{"compound": "SnPS3", "space_group": "Pc", "measured": "volume 22.86 Å³/atom (diffraction)", "method": "r2SCAN+rVV10", "V/N [Å^3/atom]": 23.4}
{"compound": "Sn3N4", "space_group": "No. 220", "method": "PET-OMAD-S (machine-learned potential)", "V/N [Å^3/atom]": 14.7}
{"compound": "Hf8N5", "space_group": "No. 115", "system": "+1.2% uniaxial strain along [001]", "method": "DFT (r2SCAN)", "calculated band-gap energy [eV]": 0.00}
{"compound": "WS2", "space_group": "Pmn21", "measured": "WS2 (P63/mmc): formation enthalpy -0.8962 eV/atom (thermochemical tables)", "method": "PBE+D3(BJ)", "heat of formation [eV atom⁻¹]": -0.76}
{"compound": "ordered BeSe0.75S0.25", "space_group": "No. 215", "system": "-2% biaxial strain in the (111) plane", "method": "DFT (PBE)", "remark": "without LO-TO splitting", "highest-frequency Γ mode without LO–TO splitting [cm^-1]": 632}
{"compound": "Cu2CdSnO4", "space_group": "No. 107", "method": "optB88-vdW", "DOS near E_F (about ±0.2 eV) [states/eV per atom]": 0.394}
{"compound": "GaSe", "space_group": "No. 194", "measured": "GaSe (P-6m2): volume 24.14 Å³/atom (diffraction)", "method": "PBE+D3(BJ)", "V/N [Å^3/atom]": 20.5}
{"compound": "hexagonal close-packed Zr", "measured": "volume 23.28 Å³/atom (diffraction)", "method": "DFT (r2SCAN)", "V/N [Å^3/atom]": 23.5}
{"compound": "HfTi5N6", "space_group": "No. 10", "method": "PET-OMat-S (machine-learned potential)", "lowest zone-center optical phonon frequency (negative if imaginary) [cm^-1]": 129.3}
{"compound": "ordered Mg0.6Zn0.4O", "space_group": "No. 166", "system": "at 8 GPa", "method": "r2SCAN+rVV10", "V/N [Å^3/atom]": 9.0}
{"compound": "AgLiTa2S6", "space_group": "Cmmm", "method": "LAK", "DOS near E_F (about ±0.2 eV) [states/eV per atom]": 0.112}
{"compound": "CuZnAs", "space_group": "No. 216", "system": "+2% biaxial strain in the (001) plane, other dimensions held", "method": "PBE+D3(BJ)", "DOS near E_F (about ±0.2 eV) [states/eV per atom]": 0.121}